Calculated properties

Q: What does GGA-PBE give for NaCl-type strontia?
A: The cell volume per atom is 17.7 Å³ per atom.
As measured, it has a volume of 17.01 Å³/atom (diffraction).

Q: What does GGA-PBEsol give for ThRu3Si2 in P6/mmm?
A: The lowest optical-branch frequency at the BZ center (negative for an imaginary mode) is -52.38 cm⁻¹.

Task: estimate the GGA-PBE result for V2Al in P4_2/mnm.
Answer: cell volume per atom 14.0 Å³ per atom

Task: estimate the GGA-PBE result for Ga2B2N3As in Pmm2 (at the lattice parameters of Al2B2N3As).
Answer: average DOS within approximately ±0.2 eV of the Fermi level 0.212 states/eV per atom

Q: What does DFT-LDA give for CsCl-type ruthenium monosilicide?
A: The cell volume per atom is 12.2 Å³ per atom.

Q: What does PBE+D4 give for NaCuH2O2 in C2?
A: The directionally averaged hole effective mass (harmonic mean) is 2.748 m₀.

Q: What does GGA-PBEsol give for a 2D sheet of BiAs3Se3Te3 (at the lattice parameters of BiSb3Se3Te3)?
A: The EA is 5.11 eV.

Task: estimate the GGA-PBEsol result for Mg10TlAs in Amm2.
Answer: average DOS within approximately ±0.4 eV of the Fermi level 0.397 states/eV per atom

Task: estimate the AM05 result for rock-salt titanium mononitride in Fm-3m.
Answer: compression modulus 300 GPa
Experimentally, TiN (Fm-3m) has a bulk modulus of 325 GPa (cubic).

Task: estimate the HSE06@PBE result for a 2D sheet of ordered Cd0.25Zn0.75O (remark: doubtful).
Answer: valence band maximum below the vacuum level 6.70 eV

Task: estimate the BLYP result for Nb7WCN5 in Amm2 (remark: doubtful: it includes the strain energy of another functional's geometry).
Answer: formation energy per atom -0.72 eV/atom

Q: What does optB88-vdW give for ordered MoSe1.5Te0.5 in P-3m1 (remark: doubtful: it includes the strain energy of another functional's geometry)?
A: The E − E(P3m1 order, 6% unlike pairs) is 1.100 meV atom⁻¹.

Task: estimate the DFT-LDA result for ordered Ta0.5Nb0.5O2 in Cmmm.
Answer: calculated E_gap 0.00 eV

Q: What does GGA-PBEsol give for Bi in Pmma (started as Pmma)?
A: The avg. Fermi velocity vF is 15.12 10⁵ m/s.

Task: estimate the GGA-PBE result for PbZnSSe in Pmm2 (remark: without LO-TO splitting).
Answer: highest phonon wavenumber at q = 0 (without LO–TO splitting) 233 cm⁻¹

Q: What does r²SCAN give for Ba2TiTaO6 in P4/mmm (+0.8% [001] uniaxial strain)?
A: The cell volume per atom is 13.4 Å³ per atom.

Task: estimate the GGA-PBE result for GeSi2C3 in P3m1 (at the lattice parameters of PbSi2C3).
Answer: C33 258.3 GPa and C44 118.4 GPa

Task: estimate the PET-MAD-S 1.6 (machine-learned potential) result for TiPtSi in Pnma (+2% biaxial strain in the (010) plane, other dimensions held).
Answer: strain energy per atom 14.60 meV atom⁻¹ and average in-plane normal stress (+ tensile, − compressive) 7.514 GPa

Q: What does GGA-PBE give for KFeCr2O8 in C2/m ((001) in-plane biaxial strain of -1%)?
A: The lattice parameter a is 8.855 Å, the lattice parameter b is 5.473 Å, the lattice parameter c is 7.905 Å, the crystal density is 2.839 g cm⁻³, the mean nearest-neighbour (NN) spacing is 1.780 Å and the shortest Cr–neighbor distance in the first coordination shell is 1.619 Å.

Task: estimate the GGA-PBEsol result for ZrWN2 in P-6m2 (+2% [0001] uniaxial strain).
Answer: calculated E_gap 0.00 eV

Task: estimate the GGA-PBEsol result for a 2D sheet of bismuth(III) telluride (Bi2Te3).
Answer: EA 4.33 eV

Task: estimate the PET-OMat-S (machine-learned potential) result for A15 V3Sn ((001) in-plane biaxial strain of +0.5%).
Answer: strain energy per atom 0.288 meV atom⁻¹ and average in-plane normal stress (+ tensile, − compressive) 0.613 GPa

Q: What does PET-OMat-S (machine-learned potential) give for Hf2RuNi in Cmmm?
A: The ΔE vs. P4/mmm order is -3.712 meV atom⁻¹.

Q: What does r²SCAN give for ordered Sr0.5Ca0.5SnO3 in P4/mmm (remark: doubtful)?
A: The directionally averaged hole effective mass (harmonic mean) is 1.037 m₀.

Q: What does GGA-PBEsol give for Co2InGe in Fm-3m (remark: without LO-TO splitting)?
A: The highest phonon wavenumber at q = 0 (without LO–TO splitting) is 215 cm⁻¹.

Q: What does GGA-PBE give for ordered Ta0.5Nb0.5P in P-6?
A: The average DOS within approximately ±0.4 eV of the Fermi level is 0.405 states/eV per atom.

Q: What does vdW-DF-C09 give for ordered Ta0.75Nb0.25NO in Cm ((001) in-plane biaxial strain of +2%)?
A: The strain energy per atom is 15.38 meV atom⁻¹ and the average in-plane normal stress (+ tensile, − compressive) is 8.925 GPa.

Task: estimate the PBE+D3(BJ) result for ordered HfS0.5Se0.5Te in Cm (ε_biax = -3% in the (100) plane, all other strains zero).
Answer: average DOS within approximately ±0.4 eV of the Fermi level 0.259 states/eV per atom, strain energy per atom 16.83 meV atom⁻¹ and average in-plane normal stress (+ tensile, − compressive) -3.537 GPa

Q: What does SCAN give for Li3SbNi2O6 in C2/m (C2/m order with 67% unlike pairs)?
A: The largest on-site spin moment is 1.658 μB.
Experimentally, Li3SbNi2O6 (C2/m) has an ordered moment of 1.62 μB (for Ni, low-temperature neutron powder diffraction).

Q: What does GFN1-xTB (tight binding) give for HfTi3O8 in Cmmm (+1.5% biaxial strain in the (010) plane) (remark: doubtful)?
A: The me* is 1.46 m₀.

Task: estimate the GGA-PBE result for ordered PbHf0.5Ti0.5O3 in P4/mmm (remark: doubtful).
Answer: me* 0.79 m₀

Task: estimate the PBE+U result for GdTiSb3 in Pbcm.
Answer: formation energy per atom -0.67 eV/atom